{"compound": "trigonal Hf₄Cr₂CN", "space_group": "#164", "method": "PET-OMat-S (machine-learned potential)", "Hill shear modulus [GPa]": 71.62, "Hill-averaged Young's modulus [GPa]": 187.0, "C11 [GPa]": 276.4, "C12 [GPa]": 119.9, "C13 [GPa]": 98.48, "C33 [GPa]": 259.2}
{"compound": "InGaSe2", "space_group": "P-3m1", "method": "LDA", "directionally averaged hole effective mass (harmonic mean) [m_e]": 0.120}
{"compound": "monoclinic strontium tin sulfide SrSnS₂", "space_group": "#14", "method": "r²SCAN", "directionally averaged hole effective mass (harmonic mean) [m_e]": 0.306}
{"compound": "tetragonal indium aluminum nitride InAlN₂", "space_group": "#122", "system": "+3.6% biaxial strain parallel to (001), zero out-of-plane strain", "method": "HSE06@PBE", "theoretical bandgap [eV]": 2.03, "expt.": "Al0.5In0.5N (alloy, wurtzite, P63mc): optical gap 2.56 eV (film, sputtered on sapphire, degenerate n-type 10^20-10^21 cm-3, Burstein-Moss shifted)"}
{"compound": "PtSi", "space_group": "Fm-3m", "method": "r²SCAN", "theoretical bandgap [eV]": 0.00, "expt.": "PtSi (B31, Pnma): band gap 0 eV (a metal, no gap)"}
{"compound": "orthorhombic titanium orthosilicate", "space_group": "#65", "method": "HSE", "theoretical bandgap [eV]": 2.53}
{"compound": "tetragonal BaO2", "space_group": "I4/mmm", "system": "-0.8% biaxial strain in the (100) plane", "method": "GGA-PBEsol", "remark": "without LO-TO splitting", "maximum zone-center phonon frequency (no LO-TO splitting) [cm^-1]": 926, "expt.": "unstrained BaO2 (I4/mmm): highest zone-centre phonon 843 cm⁻¹ (powder, Raman)"}
{"compound": "cubic aluminum indium nitride Al₃InN₄", "space_group": "#221", "system": "9 GPa", "method": "LDA", "static dielectric constant": 31.8}
{"compound": "trigonal gold indium antimonide AuIn₂Sb₂", "space_group": "#164", "system": "2 GPa", "method": "SevenNet-l3i5 (machine-learned potential)", "cell volume per atom [Å3/atom]": 24.5}
{"compound": "hexagonal tungsten trioxide", "space_group": "#191", "system": "+0.8% [0001] uniaxial strain", "method": "PET-OMAD-S (machine-learned potential)", "cell volume per atom [Å3/atom]": 15.2, "expt.": "unstrained WO3 (P6/mmm): volume 14.99 Å³/atom (diffraction)"}
{"compound": "Cd2V2O7", "space_group": "C2/m", "method": "r²SCAN", "ΔHf [eV/atom]": -2.17}
{"compound": "monoclinic TaWMoAsP₂", "space_group": "#8", "method": "SCAN", "density of states N(E) averaged over approximately EF ± 0.4 eV [states/eV per atom]": 0.389}
{"compound": "monoclinic potassium cobalt iodide K₂CoI₄", "space_group": "#11", "system": "biaxially strained by -0.8% in the (001) plane", "method": "GGA-PBEsol", "distance from Co to its farthest first-shell neighbor [Å]": 2.539, "out-of-plane strain normal to (001) [%]": 0.862}
{"compound": "cubic zirconia", "method": "GGA-PBEsol", "electron band mass [m_e]": 0.75}
{"compound": "Cd3S2Se", "space_group": "C2/m", "system": "-3.6% biaxial strain in the (001) plane", "method": "PET-MAD-S 1.6 (machine-learned potential)", "energy difference ΔE with respect to the unstrained lattice [meV/atom]": 23.21, "⟨σ∥⟩ (tension positive) [GPa]": -5.035}
{"compound": "trigonal Ti₄SeTe₇", "space_group": "#156", "system": "at the lattice parameters of Mo₄SeTe₇", "method": "rev-vdW-DF2", "theoretical bandgap [eV]": 0.00}